When a two-dimensional structure of InGaSe2 (both in-plane lattice constants changed by +1%) is calculated with HSE (remark: doubtful), the E_vac − E_VBM is 6.5 eV.
We ran GGA-PBEsol on monoclinic K2TaNbO6 in Pm and found that its minimum nearest-neighbour distance for Nb is 1.886 Å.
We ran PBE+U on MnTi2O4 in Fd-3m and found that its cell parameter a is 8.651 Å. In the lab, it shows a = 8.6 Å (spinel, powder).
When orthorhombic barium zinc oxysulfide in Cmcm is calculated with GGA-PBEsol, the ΔHf is -1.9 eV/atom.
When Ga6As2PSb3 in P31m is calculated with PBE+D3, the density of electronic states g(E) within roughly 0.4 eV on either side of the Fermi level is 0.062 states/eV per atom.
We ran GGA-PBEsol on tetragonal Rb3NbO8 in I-42m and found that its ΔHf is -1.7 eV/atom.
We ran GGA-PBE on open-framework Si (Si24) in Cmcm (at 6 GPa) and found that its volume is 21 Å^3/atom. Experiment gives Si (Fd-3m) at ambient pressure a volume of 20.02 Å³/atom (diffraction).
When Zr2S3Se in P3m1 is calculated with PBE+D3(BJ), the bulk modulus B0 is 39 GPa.
When SnSiO4 in C2 is calculated with MACE-MPA-0 (machine-learned potential), the volume is 20 Å^3/atom.
We ran PBE+D3(BJ) on hexagonal TaWAs2Cl2 in P-6m2 (6 GPa) and found that its volume is 17 Å^3/atom.
When monoclinic Na2H3CO4F in P2_1/m (+2% (010) biaxial strain, out-of-plane dimension fixed) is calculated with SevenNet-0 (machine-learned potential), the energy relative to the unstrained structure is 2.389 meV atom⁻¹ and the mean in-plane stress (negative in compression) is 1.731 GPa.
We ran GGA-PBE on monoclinic In4AsP3 in Pm and found that its E − E(Cm order, 42% unlike pairs) is -0.844 meV atom⁻¹.
We ran GGA-PBEsol on orthorhombic Fe2Co2PdNi3 in Pmm2 ((001) plane strained biaxially by +1%) and found that its density of electronic states g(E) within roughly 0.2 eV on either side of the Fermi level is 0.757 states/eV per atom, its spin polarisation near the Fermi level is -57.60 %, its maximum local spin moment is 2.921 μ_B, its energy relative to the unstrained structure is 1.721 meV atom⁻¹ and its mean in-plane stress (negative in compression) is 2.603 GPa.
We ran GGA-PBE on skutterudite cobalt triphosphide (+1.5% (111) biaxial strain, out-of-plane dimension fixed) (remark: doubtful) and found that its density of electronic states g(E) within roughly 0.4 eV on either side of the Fermi level is 0.053 states/eV per atom.
We ran HSE06@PBE on monoclinic Ge2BiSb3S8 in Cm (remark: doubtful: the step to a band edge, which was taken from another method's bands, may not hold here) and found that its calculated lowest direct band-gap energy E_dir is 0.218 eV.
We ran rSCAN on cubic titanium nitride fluoride in F-43m and found that its lowest zone-center optical phonon frequency (negative if imaginary) is 200.8 cm-1.